With DFT-HSE06, we obtain for Sr3SnO (space group P63/mmc) a calculated smallest direct band-gap energy Eg,dir of 1.28 eV, a calculated Eg^SOC of 1.07 eV, a mass density of 4.71 g/cm3 and a formation energy ΔEcp relative to the most competing phases of 31 meV/atom. Measurements on Sr3SnO (perovskite type, Pm-3m) find a density of 4.78 g/cm³.
With DFT-r2SCAN, we obtain for Ag₂CdO₄ (space group Fd3̄m, No. 227) a mass density of 6.79 g/cm3, a formation energy ΔEcp relative to the most competing phases of 216 meV/atom, a cohesive energy (E_coh) of 2.85 eV per atom and an electronic DOS g(EF) of 0.28 per eV per atom.
With r2SCAN+rVV10, we obtain for CuCd2AlTe4 (space group I-42m) a mass density of 5.60 g/cm3, a formation energy ΔEcp relative to the most competing phases of 14 meV/atom and a cohesive energy (E_coh) of 3.01 eV per atom.
Calculations on Mo6Ru3PtN2 (space group R32) with DFT-r2SCAN yield a mass density of 11.59 g/cm3, a formation energy ΔEcp relative to the most competing phases of 43 meV/atom, a cohesive energy (E_coh) of 5.88 eV per atom and an electronic DOS g(EF) of 0.83 per eV per atom.
Calculations on BeGaB₃O₇(010) (space group C2/m, No. 12) with DFT-r2SCAN yield an E_surf of 1.1 J/m2.
Calculations on LaCoSi (space group P4/nmm, No. 129) with DFT-PBEsol yield a volume of 19 Å³ per atom.
Calculations on Mg2Al (space group Fddd) with DFT-r2SCAN yield a mass density of 1.98 g/cm3, a formation energy ΔEcp relative to the most competing phases of 51 meV/atom, a cohesive energy (E_coh) of 2.30 eV per atom and an electronic DOS g(EF) of 0.33 per eV per atom.
With DFT-r2SCAN, we obtain for In₁₂Ga₁₁Si₂P₂₃ (space group Pm, No. 6) a calculated Eg^SOC of 0.49 eV.
With DFT-HSE06, we obtain for Zn₃BeS₄ (space group R3m, No. 160) a calculated smallest direct band-gap energy Eg,dir of 3.75 eV, a mass density of 3.73 g/cm3 and a formation energy ΔEcp relative to the most competing phases of 45 meV/atom.
Calculations on Cs3PO4 (space group P213) with DFT-r2SCAN yield a calculated E_gap of 4.8 eV.
With DFT-r2SCAN, we obtain for Pd13Tl3 (space group Amm2) a ΔEf of -0.1 eV per atom.
With a hybrid's calculation of manganese's light (HSE06 ΔSCF on r2SCAN+U's structure, scaled to measurement), we obtain for Mg₂CdS₃ (space group Fdd2, No. 43) a Mn²⁺ emission energy of 2.22 eV.
Calculations on the (001) surface of Sc3Hf2N5 (space group I4/mmm) (slab: large) with DFT-r2SCAN yield an OH adsorption energy (r2SCAN) of -1.40 eV.
With r2SCAN+rVV10, we obtain for KZr₂Se₄ (space group Pnma, No. 62) a ΔEf of -1.6 eV per atom.
With DFT-r2SCAN, we obtain for Ba₃Nb₃₂VO₅₆ (space group P1, No. 1) a calculated E_gap of 0.1 eV.
With DFT-r2SCAN, we obtain for PdPbGe (space group P2₁3, No. 198) a calculated E_gap of 0.0 eV.
With DFT-r2SCAN, we obtain for VCr₂(213) (space group I4/mmm, No. 139) an E_surf of 2.9 J/m2.
With DFT-r2SCAN, we obtain for CuMgZnAlSe₄ (space group I4̄, No. 82) a shear modulus μ of 26 GPa and a Young's modulus E of 69 GPa.
Calculations on K₂Sc₉Te₁₂ (space group P3̄1m, No. 162) with r2SCAN+rVV10 yield a volume of 30 Å³ per atom.
With r2SCAN+rVV10, we obtain for Pb2Sc5Ti2N6 (space group P63/mmc) a volume of 13 Å³ per atom.
Calculations on the (0001) surface of CaSn3 (space group R-3m) with DFT-r2SCAN (remark: on (0001), next to Sn) yield a r2SCAN activation energy for NH₃ dissociation from the gas phase of 0.93 eV, a r²SCAN barrier height ΔE‡ for dissociating adsorbed NH₃ of 1.42 eV, a NH₃ dissociation TS energy (r2SCAN) of 0.93 eV and a DFT-r2SCAN energy of side-by-side NH₃ dissociation products of 0.29 eV.
With DFT-r2SCAN, we obtain for Cu₂HgGa(001) (space group P4/nmm, No. 129) an E_surf of 0.5 J/m2.
Calculations on HfTa3 (space group Fm-3m) with r2SCAN+rVV10 yield a shear modulus μ of 47 GPa and a Young's modulus E of 130 GPa.
Calculations on AcRh (space group Pnma, No. 62) with DFT-r2SCAN yield a calculated E_gap of 0.0 eV.
Calculations on GdFeIn₁₂Se₂₁ (space group P1, No. 1) with r2SCAN+rVV10 yield a B0 of 29 GPa.
Calculations on WRe₃ON₇H₄ (space group Pm, No. 6) with DFT-HSE06 yield a calculated E_gap of 0.8 eV.
With DFT-r2SCAN, we obtain for TbVSi (space group P4/nmm, No. 129) a mass density of 6.90 g/cm3, a formation energy ΔEcp relative to the most competing phases of 46 meV/atom and an electronic DOS g(EF) of 0.44 per eV per atom.
With DFT-PBEsol, we obtain for NaY3CuAu3Si4 (space group P63/mmc) a volume of 20 Å³ per atom.
With DFT-r2SCAN, we obtain for Mg₃Zn₃PdO₈ (space group R3̄m, No. 166) a volume of 10 Å³ per atom.
With r2SCAN0, we obtain for Ba₁₆HgHf₃O₂₄ (space group P1̄, No. 2) a mass density of 6.88 g/cm3 and a formation energy ΔEcp relative to the most competing phases of 89 meV/atom.
With DFT-r2SCAN, we obtain for ThHfO₄(001) (space group I4₁/a, No. 88) an E_surf of 1.3 J/m2.
Calculations on Sc₃AsS₃ (space group I4₁32, No. 214) with DFT-r2SCAN yield a shear modulus μ of 46 GPa and a Young's modulus E of 113 GPa.